[rVV10] C2H12B2N2 [P21/c, No. 14], at 6 GPa: volume = 6 Å^3/atom; vs measured: C2H12B2N2 (P21/c) at ambient pressure: volume = 7.55 Å³/atom (100 K, diffraction)